Simulation summary

crystal, space group, case, method, remark, volume per atom [Å³/atom], lab value
HgMnCl₂, "C2/m, monoclinic", -, SevenNet-0 (machine-learned potential), doubtful: it relaxed to a cell whose proportions differ from the given one's by over 8%, 31.0, -
YGa2AlN4, Pmm2, -, HSE06, -, 12.5, -
AlIn₂ScN₄, "I4̄, tetragonal", -, r²SCAN, -, 13.9, -
SrThI6, R-3, -, r²SCAN, -, 47.7, -
thortveitite (Sc₂Si₂O₇), -, +2.4% isotropic strain within the (001) plane, PBEsol, -, 11.7, unstrained Sc2Si2O7 (C2/m): volume = 11.47 Å³/atom (diffraction)
c-Zr3N4, I-43d, -2% biaxial strain in the (001) plane, r²SCAN, -, 10.8, unstrained Zr3N4 (I-43d): volume = 10.94 Å³/atom (diffraction)
LaBr2, R3m, -, r²SCAN+D4, -, 34.2, LaBr2 (P63/mmc): volume = 33.71 Å³/atom (diffraction)
Pb₂TlKCl₆, "R3, rhombohedral", +1% isotropic strain within the (101̄0) plane, r²SCAN, -, 33.7, -